DFT results

| crystal | space group | functional | remark | cell volume per atom [A^3/atom] | experiment |
|---|---|---|---|---|---|
| titanium tin selenide (TiSn2Se6) | #12 | PBE+D3(BJ) | - | 23.9 | - |
| indium | #225 | DFT-PBE | - | 27.9 | In (I4/mmm): volume = 26.02 Å³/atom (diffraction) |
| barium ruthenium niobium oxide (Ba2RuNbO6) | #123 | DFT-PBEsol | - | 13.1 | - |
| lithium silver palladium hydride (LiAg3Pd2H4) | #38 | DFT-PBE | doubtful: it relaxed to a cell whose proportions differ from the given one's by over 8% | 11.4 | - |
| Cd3SeTe2 | #44 | DFT-PBE | - | 33.7 | - |
| intermetallic MnCo3 | #47 | DFT-PBE | - | 10.7 | - |
| niobium gallium germanide (Nb6GaGe) | #200 | DFT-PBE | - | 17.3 | - |
| ordered Si0.125Ge0.875 | #215 | DFT-r2SCAN | - | 22.5 | - |
| Al6Ga4In2As3P9 | #1 | PET-OMAD-S (machine-learned potential) | - | 21.7 | - |
| lithium aluminum gallium oxide (Li2AlGaO4) | #7 | DFT-r2SCAN | - | 10.4 | - |
| copper silver iodide (CuAgI2) | #115 | DFT-PBE | - | 32.3 | - |
| zinc-blende indium phosphide | - | DFT-PBE | - | 26.4 | volume = 25.27 Å³/atom (diffraction) |
| spinel silicon nitride | - | PET-MAD-S 1.6 (machine-learned potential) | - | 8.2 | Si3N4 (P63/m): volume = 10.39 Å³/atom (150 K, diffraction) |
| CaAl2 | I41/amd | SevenNet-0 (machine-learned potential) | - | 21.5 | CaAl2 (Fd-3m): volume = 21.49 Å³/atom (diffraction) |
| rubidium tin oxide (Rb2Sn2O3) | #166 | DFT-r2SCAN | - | 23.3 | volume = 23.07 Å³/atom (diffraction) |
| indium aluminum gallium nitride (In2Al3GaN6) | #1 | DFT-PBEsol | - | 12.1 | - |
| Sn2GeSiO8 | C2/m | MACE-MPA-0 (machine-learned potential) | - | 10.6 | - |
| silver subfluoride | #164 | PBE+D4 | - | 15.0 | volume = 14.56 Å³/atom (diffraction) |
| tetragonal barium tungstate | - | DFT-PBE | - | 17.7 | - |
| SrCa3O4 | R-3m | DFT-PBEsol | - | 14.3 | - |
| orthorhombic vanadium pentoxide | #59 | PET-MAD-S 1.6 (machine-learned potential) | - | 12.9 | volume = 12.65 Å³/atom (diffraction) |
| indium gallium aluminum antimonide (InGaAl2Sb4) | #121 | DFT (LDA) | - | 29.4 | - |
| tungsten manganese cobalt phosphide (WMnCo2P2) | #31 | SevenNet-l3i5 (machine-learned potential) | - | 11.8 | - |
| TiWC | P3m1 | DFT-PBE | - | 12.6 | - |
| europium aluminum silicide (EuAl2Si2) | #164 | DFT-PBE | - | 21.3 | volume = 21.98 Å³/atom (293 K, diffraction) |
| lithium niobium bismuth oxide (Li2NbBiO6) | #146 | DFT-PBE | - | 12.3 | - |
| titanium chromium nitride (Ti2CrN3) | #71 | DFT-PBEsol | - | 9.0 | - |
| CoRhAl | P3m1 | AM05 | - | 12.5 | - |
| Au2Cs2I5Br | #42 | DFT-PBE | - | 43.7 | - |
| TaTiGe2Si2 | #22 | DFT-r2SCAN | - | 15.1 | - |
| scandium niobate | #65 | DFT (LDA) | - | 11.5 | - |
| Ir4Cd | R-3m | DFT-r2SCAN | - | 15.1 | - |